Calculated properties

demicheleite-(Cl) (BiSCl) was studied in PET-OMat-S+D3(BJ) (machine-learned potential), where its atomic volume equals 25.3 A^3/atom. Measurements on it find a volume of 25.79 Å³/atom (diffraction).